DFT results

With r2SCAN meta-GGA, we obtain for AlNaP2S6 (space group Fdd2, #43) (remark: signs depend on the cell's orientation) an e15 coefficient of -0.06 C m⁻², an e24 coefficient of 0.07 C m⁻², an e31 coefficient of -0.07 C m⁻², an e32 coefficient of 0.06 C m⁻² and an e33 coefficient of 0.10 C m⁻².

Calculations on NbNaSe2 (space group P6_3/mmc, #194) with r2SCAN+SOC (remark: The undoped crystal's own electrons and holes change the coefficient by 10 μV/K or more up to 10¹⁸ per cm³ at 600 K and up to 10¹⁹ at 900 K, and the second set's often at heavier doping and lower temperature too. Those values, of which some even have their sign reversed, hang on the gap, and on giving electrons and holes the same relaxation time. r2SCAN usually makes a gap too narrow. HSE06 gives these bands a gap of 0.97 eV) yield a 600 K conductivity-to-relaxation-time ratio (undoped) of 0.010 ×10¹⁸ per Ω m s and a 900 K conductivity-to-relaxation-time ratio (undoped) of 0.18 ×10¹⁸ per Ω m s.

Calculations on Ga2SrAs2 (space group P2/m, #10) with HSE06+SOC yield a conductivity-to-relaxation-time ratio (undoped, most conductive direction, 600 K) of 0.0012 ×10¹⁸ per Ω m s, a conductivity-to-relaxation-time ratio (undoped, most conductive direction, 900 K) of 0.037 ×10¹⁸ per Ω m s, a relaxation-time-normalized conductivity at 600 K (undoped, second-highest principal value) of 0.0011 ×10¹⁸ per Ω m s, a relaxation-time-normalized conductivity at 900 K (undoped, second-highest principal value) of 0.030 ×10¹⁸ per Ω m s, a σ3/τ (undoped, 600 K) of 0.00036 ×10¹⁸ per Ω m s and a σ3/τ (undoped, 900 K) of 0.0096 ×10¹⁸ per Ω m s.

With r2SCAN+SOC, we obtain for positive charge carriers (holes) in AlRbF4 (space group P4/mbm, #127) (remark: The holes are so heavy that they may hop rather than move in bands, which the calculation assumes) a thermopower at 900 K for a doping level of 1e+18 cm⁻³ of 900 μV K⁻¹, a thermopower at 900 K for a doping level of 1e+19 cm⁻³ of 702 μV K⁻¹, a thermopower at 900 K for a doping level of 1e+20 cm⁻³ of 503 μV K⁻¹ and a thermopower at 900 K for a doping level of 1e+21 cm⁻³ of 305 μV K⁻¹.

With HSE06+SOC, we obtain for n-type conduction in teepleite (Na2BO4H4Cl) a thermopower at 300 K for a doping level of 1e+18 cm⁻³ of -402 μV K⁻¹, a thermopower at 300 K for a doping level of 1e+19 cm⁻³ of -211 μV K⁻¹ and a thermopower at 300 K for a doping level of 1e+20 cm⁻³ of -67 μV K⁻¹.

Calculations on VBaTeO6 (space group P-31c, #163) with r2SCAN meta-GGA yield a total magnetic moment per atom of 0.00 Bohr magnetons per atom.

Calculations on n-type conduction in RhCuS2 (space group R-3m, #166) with r2SCAN+SOC (remark: The undoped crystal's own electrons and holes change the coefficient by 10 μV/K or more up to 10¹⁹ per cm³ at 900 K, and the second set's often at heavier doping and lower temperature too. Those values hang on the gap, and on giving electrons and holes the same relaxation time. r2SCAN usually makes a gap too narrow. HSE06 gives these bands a gap of 1.65 eV) yield a highest power factor normalised by the relaxation time at 300 K of 16 ×10¹⁰ W/(m K² s), a highest power factor normalised by the relaxation time at 600 K of 47 ×10¹⁰ W/(m K² s) and a highest power factor normalised by the relaxation time at 900 K of 96 ×10¹⁰ W/(m K² s).

With HSE06+SOC, we obtain for n-type conduction in ZrInCuSeS2 (space group Cmcm, #63) a highest power factor normalised by the relaxation time at 300 K of 26 ×10¹⁰ W/(m K² s), a highest power factor normalised by the relaxation time at 600 K of 50 ×10¹⁰ W/(m K² s) and a highest power factor normalised by the relaxation time at 900 K of 69 ×10¹⁰ W/(m K² s).

With r2SCAN meta-GGA, we obtain for 2H delafossite CuYO2 a square root of the 1D mean-square displacement of O at 0 K of 5.5 pm, a square root of the 1D mean-square displacement of O at 300 K of 8.6 pm, a square root of the 1D mean-square displacement of Cu at 0 K of 5.1 pm, a square root of the 1D mean-square displacement of Cu at 300 K of 11.6 pm, a square root of the 1D mean-square displacement of Y at 0 K of 3.8 pm and a square root of the 1D mean-square displacement of Y at 300 K of 8.4 pm.

Calculations on Ga2SrO4 (space group P2_1/c, #14) with r2SCAN meta-GGA yield a frequency of the highest phonon mode of 804 1/cm, a highest LO phonon frequency at Γ of 804 1/cm, an average phonon frequency ⟨ω⟩ of 345 1/cm, a Debye temperature from the mean phonon frequency of 662 K, a maximum phonon gap of 55 1/cm and a vibrational zero-point energy of 64.2 meV atom⁻¹.

With r2SCAN and HSE06, we obtain for Cu2ZrF8 (space group I222) a frequency of the most intense IR-active phonon of 457 1/cm, an intensity of the strongest infrared line of 946 km/mol, a sum of IR intensities of 3430 km/mol and a maximum polar LO phonon wavenumber of 620 1/cm.

With r2SCAN+rVV10, we obtain for yellow-phase SnCsI3 an rms displacement u_rms of I along [100] at T = 298 K of 0.164 Å, a root mean square displacement (RMSD) of I along the crystallographic b axis at 298 K of 0.170 Å and a 298 K rms displacement ⟨u_c²⟩^(1/2) of iodine atoms of 0.167 Å.

With HSE06 hybrid DFT, we obtain for Nb2Ca4O9 (space group P2_1/c, #14) a high-frequency dielectric constant of 3.97, an index of refraction (n) of 1.99, a Δn of 0.050, a normal-incidence reflectance below the band gap of 0.110 and an αe of 22.8 Å³ per formula unit.

Calculations on FePS (space group P2_1/c, #14) with r2SCAN+SOC (remark: The undoped crystal's own electrons and holes change the coefficient by 10 μV/K or more up to 10¹⁹ per cm³ at 600 K and up to 10²⁰ at 900 K, and the second set's often at heavier doping and lower temperature too. Those values, of which some even have their sign reversed, hang on the gap, and on giving electrons and holes the same relaxation time. r2SCAN usually makes a gap too narrow) yield a Seebeck coefficient S of the undoped material in its most conductive direction at 600 K of -258 μV K⁻¹, a Seebeck coefficient S of the undoped material in its most conductive direction at 900 K of -203 μV K⁻¹, a thermopower S at 600 K (undoped, direction of second-highest electrical conductivity) of 318 μV K⁻¹, a thermopower S at 900 K (undoped, direction of second-highest electrical conductivity) of 193 μV K⁻¹, a thermopower S at 600 K (undoped, direction of third-highest electrical conductivity) of -177 μV K⁻¹ and a thermopower S at 900 K (undoped, direction of third-highest electrical conductivity) of -197 μV K⁻¹.

With r2SCAN meta-GGA, we obtain for Hf2Si (space group I4/mcm, #140) a total e–ph coupling constant of 0.25, a relative contribution of the three lowest phonon branches to λ of 15 %, a superconducting transition temperature of 0.00 K, an anisotropic Tc of 0.00 K, a phonon-enhanced Sommerfeld coefficient of 3.6 mJ/(K² mol of formula units) and a spin-summed density of states at the Fermi energy of 0.41 per eV per atom.

Calculations on Bi2S3 (space group C2/m, #12) with HSE06+SOC yield a 300 K conductivity-to-relaxation-time ratio (undoped) of 1.2e-05 ×10¹⁸ per Ω m s, a 600 K conductivity-to-relaxation-time ratio (undoped) of 0.012 ×10¹⁸ per Ω m s and a 900 K conductivity-to-relaxation-time ratio (undoped) of 0.15 ×10¹⁸ per Ω m s.

With r2SCAN+SOC, we obtain for electrons in SrBi6V4O20 (space group P-1) (remark: The electrons are so heavy that they may hop rather than move in bands, which the calculation assumes) a thermopower at 600 K for a doping level of 1e+18 cm⁻³ of -733 μV K⁻¹, a thermopower at 600 K for a doping level of 1e+19 cm⁻³ of -534 μV K⁻¹, a thermopower at 600 K for a doping level of 1e+20 cm⁻³ of -336 μV K⁻¹ and a thermopower at 600 K for a doping level of 1e+21 cm⁻³ of -132 μV K⁻¹.

Calculations on Bi2YbO4Cl (space group P4/mmm, #123) with r2SCAN and HSE06 yield a maximum polar LO phonon wavenumber of 560 1/cm.

Calculations on Cd2TeS (space group P3m1, #156) with HSE06 hybrid DFT yield a high-frequency dielectric constant of 6.16, an index of refraction (n) of 2.48, a Δn of 0.016, a normal-incidence reflectance below the band gap of 0.181 and an αe of 17.9 Å³ per formula unit.

Calculations on RuBaO4F (space group P-1, #2) with HSE06 hybrid DFT yield a high-frequency dielectric constant of 3.11, an index of refraction (n) of 1.76, a Δn of 0.043, a normal-incidence reflectance below the band gap of 0.076 and an αe of 11.4 Å³ per formula unit.

With HSE06+SOC, we obtain for positive charge carriers (holes) in InY3O6 (space group R-3, #148) a thermopower at 600 K for a doping level of 1e+18 cm⁻³ of 797 μV K⁻¹, a thermopower at 600 K for a doping level of 1e+19 cm⁻³ of 598 μV K⁻¹, a thermopower at 600 K for a doping level of 1e+20 cm⁻³ of 400 μV K⁻¹ and a thermopower at 600 K for a doping level of 1e+21 cm⁻³ of 201 μV K⁻¹.

With PBEsol+U, we obtain for MnPS3 (space group P-31m, #162) (remark: without LO-TO splitting) an ω_max(Γ) of 561 1/cm. In experiments on MnPS3 (monoclinic layered, C2/m), the highest zone-centre phonon is 584 cm⁻¹ (10 K, Raman spectroscopy).

Calculations on La6Ge2RuS14 (space group P3, #143) with r2SCAN meta-GGA yield a hull distance of 0.0 meV atom⁻¹, a cohesive energy per atom of 5.27 eV atom⁻¹ and a ρ of 4.70 g cm⁻³.

Calculations on MoLaO4 (space group Cmcm, #63) (300 K) with r2SCAN+U yield a frequency below which phonons contribute 50% of κL of 55 1/cm and a frequency below which phonons contribute 90% of κL of 344 1/cm.

With r2SCAN+rVV10, we obtain for GeAsTe (space group Pnna, #52) (600 K) a heat-carrier mean free path (median) of 18 nm, a median heat-carrier speed of 1.5 km/s and a thermal-conductivity-weighted median phonon lifetime of 12 ps.

Calculations on GaTi3N (space group Cmcm, #63) with r2SCAN meta-GGA yield a critical temperature for superconductivity with Coulomb parameter μ* = 0.10 of 0.76 K and a critical temperature for superconductivity with Coulomb parameter μ* = 0.16 of 0.00 K.

With HSE06+SOC, we obtain for positive charge carriers (holes) in Al2ZnSeS3 (space group P1, #1) a thermopower at 300 K for a doping level of 1e+18 cm⁻³ of 628 μV K⁻¹, a thermopower at 300 K for a doping level of 1e+19 cm⁻³ of 431 μV K⁻¹, a thermopower at 300 K for a doping level of 1e+20 cm⁻³ of 247 μV K⁻¹ and a thermopower at 300 K for a doping level of 1e+21 cm⁻³ of 106 μV K⁻¹.

With HSE06+SOC, we obtain for positive charge carriers (holes) in Hg3Bi2S2Cl8 (space group C2/m, #12) a thermopower at 600 K for a doping level of 1e+18 cm⁻³ of 717 μV K⁻¹, a thermopower at 600 K for a doping level of 1e+19 cm⁻³ of 518 μV K⁻¹, a thermopower at 600 K for a doping level of 1e+20 cm⁻³ of 320 μV K⁻¹ and a thermopower at 600 K for a doping level of 1e+21 cm⁻³ of 120 μV K⁻¹.

Calculations on holes in MoP4 (space group C2/c) with HSE06+SOC yield a (S²σ/τ)_max at T = 900 K subject to abs(S) ≥ 100 μV/K of 18 ×10¹⁰ W/(m K² s).

With r2SCAN meta-GGA, we obtain for TiRhSn (space group Cm) (remark: signs depend on the cell's orientation) a second-order nonlinear coefficient d33 of -365 pm/V, a second-order nonlinear coefficient d11 of -125 pm/V, a second-order nonlinear coefficient d32 of -122 pm/V, a second-order nonlinear coefficient d12 of -31.7 pm/V, a second-order nonlinear coefficient d13 of -23.4 pm/V and a second-order nonlinear coefficient d31 of -13.8 pm/V.

Calculations on KPrS2O8 (space group P-1, #2) with r2SCAN meta-GGA yield a high-frequency dielectric constant of 2.75, a lattice contribution to the permittivity ε_latt of 5.41, an index of refraction (n) of 1.66, a Δn of 0.081, a normal-incidence reflectance below the band gap of 0.061 and an αe of 14.1 Å³ per formula unit.

Calculations on InS (space group R3m) with r2SCAN+rVV10 yield a vibrational free energy at 50 K of 33 meV atom⁻¹, a vibrational free energy at 100 K of 28 meV atom⁻¹, a vibrational free energy at 200 K of 8 meV atom⁻¹, a vibrational free energy at 298 K of -23 meV atom⁻¹, a vibrational free energy at 600 K of -159 meV atom⁻¹ and a vibrational free energy at 1000 K of -399 meV atom⁻¹.